[DFT-PBE] CuRuNb2 (I4/mmm): mean atomic volume = 15.5 Å3/atom
[DFT-r2SCAN] SnGaSrH (P3m1), +1.5% strain applied along the [0001] axis: mean atomic volume = 22.4 Å3/atom; vs measured: unstrained SnGaSrH (P3m1): volume = 22.59 Å³/atom (diffraction)